Calculated properties

Q: What does optB88-vdW give for NbSiC2 (P3m1)?
A: The density of electronic states g(E) within roughly 0.4 eV on either side of the Fermi level is 0.383 states/eV per atom.

Task: estimate the PBEsol result for a neutral carbon monovacancy in calcite CaCO₃ (R3̄c, #167) (supercell of 40 atoms).
Answer: total spin moment per cell 4 μ_B and largest on-site spin moment 1.020 μ_B

Task: estimate the HSE06@PBE result for a sheet of AsPTe3 (C2/m) (1 layer).
Answer: ionization energy 4.70 eV

Task: estimate the r2SCAN result for the (001) surface of Te11Se (C2) (17.7 Å film) (remark: doubtful: it includes the strain energy of another functional's geometry).
Answer: specific surface energy 0.49 J/m^2

Q: What does PBEsol give for B substituting for Si in diamond cubic Si (Fd-3m) (1 in 32)?
A: The calculated maximum gap around the Fermi energy is 0.405 eV and the calculated energy gap between occupied and unoccupied states is 0.000 eV.
When undoped Si (diamond structure, Fd-3m) is measured, the band gap is 1.12 eV.

Task: estimate the PBE+D3(BJ) result for Li₃Bi (P6₃/mmc, #194).
Answer: calculated electronic band gap 0.29 eV
As measured, Li3Bi (Fm-3m) has a band gap of 0.7 eV (thermal gap).

Q: What does vdW-DF-C09 give for the (110) face of rock-salt TaC (Fm3̄m, #225) (thickness t = 9.4 Å)?
A: The density of electronic states g(E) within roughly 0.2 eV on either side of the Fermi level is 0.354 states/eV per atom.

Q: What does r2SCAN+D3(BJ) give for a 2D sheet of TeSeO₆ (C2, #5) (2-layer slab)?
A: The electron affinity χ is 6.54 eV.

Task: estimate the PBE result for trigonal Cs₃Sb₂Br₉ (P3̄m1, #164).
Answer: unit-cell edge length a 8.141 Å and lattice parameter c 9.949 Å
In experiments on it, a = 7.896, c = 9.699 Å (trigonal layered halide perovskite, synchrotron powder XRD).

Task: estimate the PBE+D3 result for the (112̄0) face of In₅Sb₄Bi (R3m, #160) (thickness t = 9.3 Å).
Answer: electron affinity χ 3.55 eV

Task: estimate the PET-OMat-S (machine-learned potential) result for In₄Al₂P₃As₃ (Cm, #8).
Answer: atomic volume 25.9 Å^3/atom

Task: estimate the PW91 result for monoclinic Cu₂GeS₃ (Cc, #9) (remark: doubtful: it includes the strain energy of another functional's geometry).
Answer: E_f -0.29 eV/atom
In the lab, it shows a formation enthalpy of -213.7 kJ/mol (298 K, EMF).